DFT results

- Cd$_2$SSe [P$\bar{4}$m2, tetragonal], (001)-plane biaxial strain: -0.8%: HSE06@PBE computed band gap 1.62 eV
- rhombohedral Al4C3 [R-3m], +2.25% uniaxial strain along [0001]: mBJ (remark: doubtful: the run may have ended in a false, metastable or unconverged electronic or spin state) computed band gap 1.99 eV [experiment: unstrained Al4C3 (R-3m): band gap 2.3 eV (single crystal, optical absorption)]
- GaBP$_2$ [P3m1, trigonal], (0001)-plane biaxial strain: -1%: PBE computed band gap 0.19 eV
- rock-salt KBr [Fm$\bar{3}$m, cubic]: HSE06@PBE computed band gap 5.62 eV [experiment: band gap 7.4 eV]
- MgZnSe2 [P3m1], +1% biaxial strain in the (0001) plane: PBEsol computed band gap 1.51 eV
- insoluble anhydrite (CaSO$_4$): SCAN computed band gap 6.82 eV
- RhPtTi$_2$ [P4/mmm, tetragonal]: r²SCAN computed band gap 0.00 eV
- AlBN2 [Cm], -0.5% biaxial strain in the (001) plane: LDA computed band gap 2.82 eV